DFT results

Calculations on WCu (space group P4/mmm) with LDA yield an average volume per atom of 13.3 Å3/atom.

Calculations on InAlN2 (space group P3m1) with PBEsol yield an average volume per atom of 12.9 Å3/atom.

Calculations on ZrVC2 (space group P4/mmm) with PET-OMat-S (machine-learned potential) yield an average volume per atom of 11.1 Å3/atom.

Calculations on wurtzite ClCu ((0001) biaxial strain, ε = -3%) with GFN1-xTB (tight binding) yield an average volume per atom of 20.3 Å3/atom. Experiment gives unstrained ClCu (P63mc) a volume of 21.25 Å³/atom (diffraction).

With PET-MAD-S 1.6 (machine-learned potential), we obtain for CHfNZr (space group R3m) an average volume per atom of 12.4 Å3/atom.

Calculations on CrBr2 (space group P-1) with rev-vdW-DF2 yield an average volume per atom of 26.1 Å3/atom.

With SevenNet-l3i5 (machine-learned potential), we obtain for GaO3Sc (space group R3c) an average volume per atom of 11.0 Å3/atom.

With PBE, we obtain for 1T-LiS2Ti (space group P-3m1) an average volume per atom of 16.1 Å3/atom. Measurements on it find a volume of 16.03 Å³/atom (diffraction).

With PBEsol, we obtain for cubic BaZrO3 (space group Pm-3m) (started as P4mm) an average volume per atom of 14.7 Å3/atom. When BaZrO3 (Pm-3m) is measured, the volume is 14.73 Å³/atom (diffraction).

Calculations on B2 NiAl (space group Pm-3m) with SevenNet-0 (machine-learned potential) yield an average volume per atom of 12.0 Å3/atom. In the lab, NiAl (Pm-3m) shows a volume of 11.96 Å³/atom (diffraction).

With r2SCAN, we obtain for N4TaTiW2 (space group P2/m) (external pressure of 2.5 GPa) an average volume per atom of 10.1 Å3/atom.

With rigid-ion Morse (force field), we obtain for O6Sr2TiZr (space group P4/mcc) an average volume per atom of 13.1 Å3/atom.

Calculations on Cs2Cd2Cl3Br3 (space group P-6m2) (+3% biaxial strain in the (10-10) plane) with PBE yield an average volume per atom of 36.6 Å3/atom.

With PBEsol, we obtain for trigonal Cr2K3NaO8 ((10-10) biaxial strain, ε = -1%) an average volume per atom of 15.5 Å3/atom. As measured, unstrained Cr2K3NaO8 (P-3m1) has a volume of 15.96 Å³/atom (diffraction).

Calculations on B6AlSb7 (space group Cm) (+1.2% uniaxial strain along [100]) with PBE yield an average volume per atom of 20.0 Å3/atom.

With PBEsol, we obtain for IrNiSi2 (space group Pmm2) ((001) biaxial strain, ε = -1%) an average volume per atom of 12.3 Å3/atom.